First-principles data

crystal & space group & system & experiment & method & remark & result \\
\hline
Ba$_3$SeTe$_2$ & Immm, No. 71 & - & - & PBEsol & - & direction-averaged optical dielectric constant 6.044; directionally averaged long-wavelength refractive index 2.458 \\
Al8NP7 & P-4m2 & - & - & PBEsol & doubtful & direction-averaged optical dielectric constant 8.617; κ$_l$,avg (300 K) 40.73 W/mK; κ$_L$ perpendicular to c at room temperature 41.16 W/mK; phonon thermal conductivity along the c-axis at room temperature 39.88 W/mK; isotopically pure lattice thermal conductivity κ$_{pure}$ at room temperature, averaged over x, y and z 40.74 W/mK; directionally averaged long-wavelength refractive index 2.935 \\
InAlP2 & R3m & +1% biaxial strain in the (11-20) plane & InAlP2 (alloy, F-43m): refractive index 2.9251 (film, at 1735.21 nm, spectroscopic ellipsometry at 1.735 µm) & r²SCAN+D4 & - & direction-averaged optical dielectric constant 8.374; directionally averaged long-wavelength refractive index 2.894 \\
SnCs$_2$BrCl$_3$I$_2$ & Fmm2, No. 42 & - & - & PBEsol & doubtful & direction-averaged optical dielectric constant 3.751; directionally averaged long-wavelength refractive index 1.937 \\